Computed values

When monoclinic Sr3CuPtO6 in C2/c is calculated with PET-OMat-S (machine-learned potential), the average volume per atom is 14.3 A^3/atom. In the lab, Sr3CuPtO6 (C2/c) shows a volume of 13.80 Å³/atom (293 K, diffraction). When tetragonal CaAgTe2 in P4/mmm is calculated with r2SCAN, the average volume per atom is 29.1 A^3/atom.